Simulation summary

tetragonal In6AsSb5 (P4mm), Sn substitutional on In (next to 2 In and 8 Sb), 1 in 12 by r2SCAN meta-GGA (remark: doubtful) => mean density of states in a window of roughly ±0.4 eV centred on E_F 0.437 states/eV per atom
tetragonal IrZn8 (I4/mmm), (100) face, 16.3 Å film by HSE06 hybrid DFT => work function φ 3.93 eV
orthorhombic ordered Ge0.25Si0.75 (Pmmn), (100) face, 7.8 Å film, hydrogen-capped by r2SCAN meta-GGA => valence band maximum below the vacuum level 4.81 eV
Sc6IrAs2 (P-62m), (10-10) surface, 6.3 Å film by HSE12s => calculated band-gap energy 0.00 eV
orthorhombic Ca2PN3 (Cmce), (001) face, 11.2 Å film by TM => calculated direct gap E_g,dir 2.170 eV
BaZnPb (P63/mmc), Cd substituting for Zn, 1 in 8 by r2SCAN meta-GGA => unit cell dimension a 4.849 Å, unit-cell parameter c 9.852 Å, average distance from the dopant site to its 3 nearest neighbors 2.890 Å, ΔV_atom/V_atom 1.069 %
orthorhombic Pt6Cu5Al (Cmmm) by GGA-PBEsol => formation energy from the elements -0.34 eV per atom
hexagonal SrCaNI (P-6m2), neutral I vacancy (next to 6 Sr), 32-atom cell, from the pure elements by vdW-DF-cx (remark: doubtful: it includes the strain energy of another functional's geometry) => E_f 4.58 eV
monoclinic ordered Mg0.5Zn0.5Ga2O4 (C2/m), neutral Ga vacancy (6-fold site), 28-atom cell, from the pure elements by HSE06 hybrid DFT (remark: doubtful: it includes the strain energy of another functional's geometry) => E_f 10.26 eV
monoclinic Zr5TiC6 (C2/m), (100) face, 13.8 Å film by GGA-PBEsol => γ_surf 1.74 J/m^2
HfTiO4 (Pnc2), Sc substituting for Ti, 1 in 4 by DFT-LDA (remark: doubtful: the moment doesn't fit the electron count, so bands are partly filled on this k-mesh) => total magnetic moment per cell 0.897 μ_B, maximum site-projected spin moment 0.085 μ_B
bct tin (I4/mmm) by GGA-PBEsol => volume per atom 26.3 A^3/atom [observed: volume = 29.51 Å³/atom (diffraction)]